Calculated properties

PET-OMat-S (machine-learned potential) gives Ir3Zn2 [R-3m] a lowest zone-centre optic mode frequency (negative when imaginary) of 42.95 1/cm.

GGA-PBEsol predicts that Na2ZnSiSe4 [I-4] (pressurized to 2 GPa) has a C44 of 16.26 GPa.

optB86b-vdW gives Hf2N2Se [Immm] a bulk modulus B of 134 GPa.

rVV10 predicts that C13H6Cl2N3O2 [P21/c] (-4.5% (001) biaxial strain, out-of-plane dimension fixed) has an E_strain of 5.677 meV atom⁻¹ and a half-trace of the in-plane stress tensor (compression negative) of -1.984 GPa.

MACE-MPA-0+D3(BJ) (machine-learned potential) gives ScTa3O9 [Pnma] a mean atomic volume of 11.3 Å3/atom.

HSE predicts that Pt5Cu3 [Cmmm] has a calculated band gap Eg of 0.00 eV.

r2SCAN+D3(BJ) predicts that Ta4V5 [I4/mmm] (remark: doubtful: the cells may be in different spin or electronic states, so their differences needn't come from the stated change) has a DOS near EF (about ±0.2 eV) of 1.535 states/eV per atom.

DFT-LDA predicts that Ti2Co3Ir [R-3m] has a calculated band gap Eg of 0.00 eV.

r²SCAN gives MgMnCu4Zn2 [P4/mmm] (+3% (100) biaxial strain, out-of-plane dimension fixed) a calculated band gap Eg of 0.00 eV.

r²SCAN predicts that Mg3Y3RhCuZn [P-62c] (+1.12% shear strain between [1-100] and [11-20]) has a DOS near EF (about ±0.4 eV) of 0.679 states/eV per atom, an E_strain of 0.195 meV atom⁻¹ and a stress in shear of 0.271 GPa.

GGA-PBEsol gives AgCu2SbSe4 [I-42m] a lowest zone-centre optic mode frequency (negative when imaginary) of 33.17 1/cm.

DFT-LDA gives 1T-Sc2CCl2 a bulk modulus B of 51 GPa.

PET-OMat-S (machine-learned potential) gives W2VCo2Si4 [P3m1] an E_form of -0.05 eV atom⁻¹.

PBEsol+DMFT gives TiFe2Zn [P4/mmm] a largest lasting magnetic moment of any d shell in the paramagnetic regime of 1.017 μB, a maximum equal-time d-shell moment of 1.982 μB and a ratio of the quasiparticle effective mass to the band mass of 2.307.

HSE gives CuAu3Ag2In4Sn2 [Pmm2] (remark: doubtful: it includes the strain energy of another functional's geometry) a total-energy difference E − E(ordered Fmm2) of 2.298 meV atom⁻¹.

MACE-MPA-0 (machine-learned potential) gives NbMoO5 [P4/nmm] (remark: without LO-TO splitting) a highest-frequency Γ mode without LO–TO splitting of 801 1/cm.

PET-OMat-S+D3(BJ) (machine-learned potential) predicts that mercury(II) bromide [Cmc21] has a mean atomic volume of 32.5 Å3/atom. When it is measured, the volume is 32.73 Å³/atom (diffraction).

PET-OMAD-S (machine-learned potential) predicts that CaZn [Pm-3m] has a bulk modulus B of 37 GPa.

r²SCAN predicts that Ba5SrLa2Cd8 [I4/mmm] (constrained to the Ba5SrLa2In8 lattice) has a DOS near EF (about ±0.4 eV) of 0.845 states/eV per atom.

AM05 gives RhCu5 [Amm2] (remark: doubtful: it includes the strain energy of another functional's geometry) an E_form of 0.05 eV atom⁻¹.

r2SCAN+D3(BJ) gives Hf3S5Te [P3m1] a mean atomic volume of 23.5 Å3/atom.

HSE predicts that W2CrSe4Te2 [P3m1] (+1.5% (0001) biaxial strain, out-of-plane dimension fixed) has a calculated band gap Eg of 1.08 eV.

DFT-LDA predicts that Tl2MnFCl3 [Immm] (remark: not the ground state) has a magnetic moment per atom of 0.71 μB per atom.

TPSSh gives MgAg2SnSe4 [I-42m] a calculated direct gap Eg,dir of 0.880 eV.